First-principles data

compound & symmetry & theory & cell volume per atom [Å³/atom] & lab value \\
\hline
post-aragonite strontium carbonate & - & r2SCAN & 11.7 & SrCO3 (Pnma): volume = 12.95 Å³/atom (diffraction) \\
Sc3LiIn3Si2 & P-62m & HSE06 & 19.3 & - \\